Computed values

Compound & Symmetry & Case & Functional & Average volume per atom [Å³ per atom] & observed \\
\hline
fcc silver & - & biaxial ε$_{∥}$ = -1.5%, (001) plane & EAM (force field) & 17.0 & unstrained Ag (Fm-3m): volume 16.87 Å³/atom (diffraction) \\
LiTlGe & F$\bar{4}$3m & - & GGA-PBEsol & 22.1 & - \\
GaInSb$_{2}$ & C222 & - & PBE+rVV10L & 25.8 & - \\
A15 trivanadium silicide & - & - & LDA & 12.2 & volume 13.03 Å³/atom (diffraction) \\
RhCuIn2 & P4/mmm & - & PET-OMat-S (machine-learned potential) & 17.1 & - \\
AlNbC$_{2}$ & R$\bar{3}$m & - & PET-OMat-S (machine-learned potential) & 10.7 & - \\
LaRu2Si2 & I4/mmm & - & GGA-PBEsol & 17.4 & - \\
alpha-quartz SiO2 & P3121 & - & LDA & 12.2 & volume 12.55 Å³/atom (diffraction) \\
Ti$_{2}$InC MAX phase & - & at 10 GPa & GGA-PBEsol & 13.8 & - \\
alpha-gallium nitride & - & biaxial ε$_{∥}$ = -0.75%, (0001) plane & PBEsol+D3 & 11.6 & unstrained GaN (P63mc): volume 11.52 Å³/atom (diffraction) \\
InAl$_{2}$N$_{3}$ & P3m1 & biaxial ε$_{∥}$ = -3%, (0001) plane & PET-MAD-S 1.6 (machine-learned potential) & 11.5 & - \\
MgGeN2 & P3m1 & - & GGA-PBEsol & 12.0 & - \\
RhAg & P3m1 & - & GGA-PBEsol & 15.0 & - \\
3C-gallium phosphide & - & biaxial ε$_{∥}$ = +1.2%, (001) plane & PET-OMAD-S (machine-learned potential) & 20.3 & unstrained GaP (F-43m): volume 20.24 Å³/atom (diffraction) \\
A15 Ta$_{3}$Sb & - & - & GGA-PBEsol & 18.0 & volume 18.24 Å³/atom (diffraction) \\
hcp lutetium & - & biaxial ε$_{∥}$ = +2%, (0001) plane & r²SCAN & 29.9 & unstrained Lu (P63/mmc): volume 29.50 Å³/atom (diffraction) \\
GaAl2SbAs2 & I-4m2 & - & GGA-PBEsol & 24.9 & - \\
niobium iron antimonide half-Heusler & - & - & PET-OMAD-S (machine-learned potential) & 17.0 & - \\
hcp scandium & - & at 4.5 GPa & r²SCAN & 23.2 & Sc (P63/mmc) at ambient pressure: volume 24.81 Å³/atom (diffraction) \\
GaAlP$_{2}$ & P$\bar{4}$m2 & biaxial ε$_{∥}$ = +2.4%, (110) plane & GFN1-xTB (tight binding) & 22.4 & - \\
antiperovskite Sr$_{3}$NSb & - & biaxial ε$_{∥}$ = +2.4%, (111) plane & GGA-PBEsol & 28.0 & - \\
2H-silicon carbide & P6$_{3}$mc & biaxial ε$_{∥}$ = -0.8%, (0001) plane & PBE+D3(BJ) & 10.3 & unstrained SiC (P63mc): volume 10.34 Å³/atom (diffraction) \\
NbMoCSi & P3m1 & - & AM05 & 12.9 & - \\
BeZnS$_{2}$ & P$\bar{4}$m2 & - & GGA-PBE & 17.2 & - \\